First-principles data

BaCdAsH [P4/nmm] by DFT (r2SCAN) → theoretical smallest direct gap 1.164 eV
GaS [Pnnm] by hybrid DFT (HSE06) → theoretical smallest direct gap 2.939 eV; vs expt.: GaS (phase not stated): smallest direct gap 3.05 eV (single crystal, 77 K)
Al2SiTe [I-42d] by AM05 → theoretical smallest direct gap 0.991 eV
MgCd$_{3}$Ge$_{2}$O$_{8}$ [R-3m] by HISS → theoretical smallest direct gap 3.789 eV
ZnIn$_{2}$ZrN$_{4}$ [I-4] by evGW@r²SCAN → theoretical smallest direct gap 3.032 eV
AcScTeO$_{6}$ [P312], -1% [0001] uniaxial strain by LMBJ → theoretical smallest direct gap 5.142 eV
chalcopyrite ZnSnP2 [I-42d] by DFT-PBEsol → theoretical smallest direct gap 0.811 eV; vs expt.: band gap 1.45 eV (chalcopyrite)
MgSc$_{2}$SiN$_{4}$ [I-42m] by r²SCAN+D3(BJ)-ATM → theoretical smallest direct gap 3.390 eV
AlGa$_{3}$Se$_{4}$F$_{4}$ [P3m1] by r²SCAN+D3(BJ) → theoretical smallest direct gap 3.255 eV
Ag$_{4}$TeS$_{7}$ [P1], +2.4% isotropic strain within the (001) plane by hybrid DFT (HSE06) → theoretical smallest direct gap 2.381 eV
MgZn3O4 [I-42m] by DFT-PBEsol → theoretical smallest direct gap 1.288 eV; vs expt.: MgZn3O4 (alloy, P63mc): band gap 3.83 eV (film, optical absorption)
TiSiO$_{4}$ [F-43m] by hybrid DFT (HSE06) → theoretical smallest direct gap 6.186 eV